Compound & Symmetry & Theory & Computed band-gap energy [eV] & experiment \\
\hline
3C-SiC & F-43m & r2SCAN meta-GGA & 1.72 & band gap 2.4 eV (cubic 3C zincblende) \\